orthorhombic Si2CGe (Pmm2) by PBEsol => volume 15.5 Å³ per atom
tetragonal ZnO (zinc oxide) (P4/mmm), (001) plane strained biaxially by +2.4% by rVV10 => volume 15.1 Å³ per atom [observed: unstrained ZnO (P63mc): volume 11.80 Å³/atom (diffraction)]
rhombohedral CePbAl2O6 (R32) by PBE => volume 11.1 Å³ per atom
BaPb2Sn3O9 (P4/mmm) by optB88-vdW => volume 14.5 Å³ per atom
tetragonal MnFeNi2 (I-4m2) by PET-OMat-S (machine-learned potential) (remark: not the ground state) => volume 11.0 Å³ per atom
rhombohedral Ag4AsCl (R-3m) by PET-MAD-S 1.6 (machine-learned potential) => volume 20.2 Å³ per atom
tetragonal Ru4Rh (I4/mmm) by WC => volume 13.6 Å³ per atom
Ge3C5 (P-43m) by GFN1-xTB (tight binding) => volume 10.4 Å³ per atom